Simulation summary

## YAB (YAl3(BO3)4) in R32
PBE0, Reuss's bound, as under hydrostatic pressure results
bulk modulus: 195 GPa

## strontianite (SrCO3) in Pnma
AM05, Reuss's bound, as under hydrostatic pressure results
bulk modulus: 56 GPa
measured: bulk modulus = 59 GPa (strontianite (aragonite type), single crystal, 298 K, adiabatic, aggregate from single-crystal stiffnesses, Brillouin spectroscopy)

## cubic BaF2 in Fm-3m
r²SCAN, Reuss's bound at 300 K results
bulk modulus: 57 GPa
measured: bulk modulus = 57.6 GPa

## barium manganese fluoride in Cmc2₁
PBEsol results
bulk modulus: 57 GPa

## spinel MnFe2O4 in Fd-3m
BLYP results
bulk modulus: 144 GPa
measured: bulk modulus = 185 GPa (spinel)

## Au in Fm-3m
BLYP results
bulk modulus: 103 GPa
measured: bulk modulus = 166 GPa (298 K)

## gadolinium gallium garnet (Gd₃Ga₅O₁₂)
vdW-DF-cx results
bulk modulus: 165 GPa
measured: bulk modulus = 171 GPa (garnet)

## skutterudite iridium triarsenide
PBE+D3 results
bulk modulus: 141 GPa
measured: bulk modulus = 150 GPa (skutterudite)

## zinc-blende beryllium telluride
r2SCAN results
bulk modulus: 59 GPa
measured: bulk modulus = 66.8 GPa

## A15 trimolybdenum silicide
r²SCAN+D3 results
bulk modulus: 274 GPa

## alpha-tin in Fd3̄m
vdW-DF-cx results
bulk modulus: 41 GPa
measured: bulk modulus = 42.5 GPa (semiconducting form)

## fluorite-type strontium chloride in Fm3̄m
AM05 results
bulk modulus: 34 GPa
measured: bulk modulus = 36.2 GPa

## bismuth silicon oxide in I23
LDA results
bulk modulus: 72 GPa
measured: bulk modulus = 63 GPa (powder, synchrotron X-ray diffraction under pressure)

## orthorhombic indium vanadate
PBEsol, Reuss's bound at 300 K, on the crystal relaxed again in that results
bulk modulus: 75 GPa
measured: bulk modulus = 69 GPa (powder, synchrotron X-ray diffraction in a diamond-anvil cell)

## manganese metasilicate clinopyroxene
MS2 results
bulk modulus: 93 GPa
measured: bulk modulus = 102 GPa (clinopyroxene P21/c)

## barium in Im3̄m
revPBE results
bulk modulus: 8 GPa
measured: bulk modulus = 9.3 GPa (quoted experiment)

## C54 titanium disilicide
revPBE+D3 results
bulk modulus: 166 GPa
measured: bulk modulus = 148.9 GPa (single crystal, Hill average of Nakamura's measured elastic constants)

## AuGa2 in Fm-3m
PBEsol, Reuss's bound at 300 K, on the crystal relaxed again in that results
bulk modulus: 80 GPa

## Pt in Fm-3m
vdW-DF-cx results
bulk modulus: 282 GPa
measured: bulk modulus = 278.3 GPa (fcc)

## alpha-Zr in P63/mmc
vdW-DF-cx results
bulk modulus: 100 GPa
measured: bulk modulus = 89 GPa

## orthorhombic cobalt monophosphide
vdW-DF3-opt2 results
bulk modulus: 201 GPa

## hcp magnesium in P6₃/mmc
vdW-DF3-opt2 results
bulk modulus: 36 GPa
measured: bulk modulus = 35.5 GPa (hcp, from elastic constants)

## hafnium tin carbide MAX phase
BEEF-vdW results
bulk modulus: 139 GPa
measured: bulk modulus = 169 GPa (211 MAX phase, hexagonal, powder, 300 K, high-pressure energy-dispersive XRD in DAC)

## bcc chromium
r²SCANh results
bulk modulus: 108 GPa
measured: bulk modulus = 160.2 GPa

## potassium magnesium carbonate in R3̄m
vdW-DF-cx results
bulk modulus: 58 GPa
measured: bulk modulus = 57 GPa (single crystal, synchrotron single-crystal XRD in a diamond-anvil cell)

## euclase (AlBeHO₅Si)
PBE results
bulk modulus: 143 GPa
measured: bulk modulus = 159 GPa (euclase, single crystal, isothermal, pressure derivative assumed 4, static compression)

## cobalt(II,III) oxide in Fd3̄m
PBE results
bulk modulus: 206 GPa
measured: bulk modulus = 190 GPa

## α-bismuth
optB88-vdW, Reuss's bound, as under hydrostatic pressure results
bulk modulus: 31 GPa
measured: bulk modulus = 31.5 GPa (300 K)

## AlB2-type chromium diboride in P6/mmm
B3LYP, Reuss's bound, as under hydrostatic pressure results
bulk modulus: 217 GPa
measured: bulk modulus = 230 GPa (powder, high-pressure X-ray diffraction)

## cadmium telluride
HSE06 results
bulk modulus: 39 GPa
measured: bulk modulus = 42 GPa (zincblende)

## cerium vanadate in I4₁/amd
r²SCAN, Reuss's bound, as under hydrostatic pressure results
bulk modulus: 106 GPa
measured: bulk modulus = 125 GPa (zircon, powder, 300 K, high-pressure synchrotron XRD)

## inverse spinel magnesium indium sulfide in Imma
r²SCANh results
bulk modulus: 77 GPa